Calculated properties

According to PET-OMAD-S (machine-learned potential), cubic SrTiO3 (Pm-3m) (-1% biaxial strain in the (111) plane) (remark: without LO-TO splitting) has an ω<sub>max</sub>(Γ) of 545 1/cm. Experiment gives unstrained SrTiO3 (cubic perovskite, Pm-3m) a highest zone-centre phonon of 546 cm⁻¹ (earlier experimental reports). At the MACE-MPA-0+D3(BJ) (machine-learned potential) level, BaSrHf2O6 (P4/mmm) shows a ΔH<sub>f</sub> of -3.6 eV/atom. At the PET-OMat-S (machine-learned potential) level, NbMo<sub>5</sub>IrPt (Pmm2) shows a B<sub>0</sub> of 244 GPa. According to r2SCAN+rVV10, mackinawite (FeS) (P4/nmm) has a B<sub>0</sub> of 58 GPa. When FeS (phase not stated) is measured, the bulk modulus is 73 GPa.